DFT results

r²SCAN gives Na2Mn2GeTe5 (Pnma) a theoretical least direct gap of 0.73 eV.
r²SCAN gives K4MoO4 (P-421c, tetragonal) a theoretical least direct gap of 1.85 eV.
HSE gives RbCuS (Cmcm, orthorhombic) a theoretical least direct gap of 2.68 eV.
r²SCANh gives CaSm2O4 (Pbam, orthorhombic) (remark: 4f levels left out) a theoretical least direct gap of 3.88 eV.
HSE predicts that MgSe (P42/mnm, tetragonal) has a theoretical least direct gap of 3.61 eV and a theoretical band gap with spin-orbit coupling of 3.54 eV. In the lab, MgSe (zinc blende, F-43m) shows a band gap of 4.05 eV (300 K). In the lab, MgSe (zincblende, F-43m) shows a band gap of 4.0 eV.
HSE predicts that Ca3ScPS3 (P4/mmm) has a theoretical least direct gap of 0.80 eV.
HSE predicts that Ag3Mn(NO3)F6 (P1) has a theoretical least direct gap of 2.94 eV.
HSE predicts that pyroxene-type BiGaO3 has a theoretical least direct gap of 3.17 eV.
HSE predicts that KLaTc2O6 (Cmmm) has a theoretical least direct gap of 2.90 eV, a density of 6.34 g/cm³ and an energy above competing phases of -54 meV/atom.
HSE predicts that SrCuO2 (P42/mmc, tetragonal) has a theoretical least direct gap of 3.09 eV, a density of 5.56 g/cm³ and an energy above competing phases of 62 meV/atom. In the lab, SrCuO2 (Cmcm) shows an optical gap of 1.42 eV (roughly, for light polarised along the Cu–O chains, at 300 K, by optical absorption and photoreflectance, on a single crystal) and a density of 5.32 g/cm³ (single crystal, X-ray density).
r²SCAN+rVV10 gives BiCuTiO4 (P21) a theoretical least direct gap of 1.85 eV.
r²SCAN+rVV10 predicts that Bi2NbO5 (P2) has a theoretical least direct gap of 1.35 eV.
HSE gives Ba2Hg6Sc3CrRu4O24 (R-3) a theoretical least direct gap of 1.53 eV.
r²SCAN gives Fe2OSe2 (Imm2, orthorhombic) a theoretical least direct gap of 0.95 eV.
HSE gives NaCaMgAlSi4O12 (C2) a theoretical least direct gap of 7.16 eV.
HSE predicts that Fe2HfSi (Fm-3m) has a theoretical least direct gap of 2.05 eV and a theoretical band gap with spin-orbit coupling of 1.96 eV.
r²SCAN predicts that Ca3TeSe2 (P-3m1, trigonal) has a theoretical least direct gap of 2.67 eV.
HSE06+D3 predicts that CsLiMn2P2 (P4/nmm) has a theoretical least direct gap of 1.50 eV, a density of 4.15 g/cm³ and an energy above competing phases of 8 meV/atom.
r²SCAN+rVV10 gives B2O3 (P3121) (no spin) a theoretical least direct gap of 7.17 eV.
r²SCAN gives Ag3ScGeO5 (P2/c, monoclinic) a theoretical least direct gap of 0.49 eV.
r²SCAN+rVV10 gives HfO(NO3)2 (I-4) a theoretical least direct gap of 4.19 eV.
r²SCAN+U gives NiWSiO6 (Pna21, orthorhombic) a theoretical least direct gap of 3.40 eV.
r²SCAN gives AlSeF7 (P1) (no spin) a theoretical least direct gap of 5.56 eV.
HSE gives K3Sr7V3O12(SO4)3F2 (P3) a theoretical least direct gap of 5.91 eV, a density of 3.57 g/cm³ and an energy above competing phases of 19 meV/atom.
r²SCANh gives NaCd2AuS4 (Cmmm) a theoretical least direct gap of 0.95 eV, a density of 5.69 g/cm³ and an energy above competing phases of 135 meV/atom.
HSE predicts that Cs3Hg2SnBi (P21/m, monoclinic) has a theoretical least direct gap of 0.91 eV and a theoretical band gap with spin-orbit coupling of 0.90 eV.
HSE gives BeCoS2 (R3m, rhombohedral) a theoretical least direct gap of 2.51 eV.
HSE predicts that apatite-type Ba10(PO4)6S has a theoretical least direct gap of 4.25 eV.
HSE gives PdO2 (P-3m1) a theoretical least direct gap of 2.88 eV.
r²SCAN predicts that Ge3WN6 (P3m1) has a theoretical least direct gap of 1.27 eV.
r²SCAN predicts that La2ReO5 (I4/m, tetragonal) (no spin) has a theoretical least direct gap of 1.31 eV.
B3LYP predicts that KLa4AlTi2O12 (P4/mmm, tetragonal) has a theoretical least direct gap of 4.36 eV, a theoretical band gap with spin-orbit coupling of 4.32 eV, a density of 5.15 g/cm³ and an energy above competing phases of 106 meV/atom.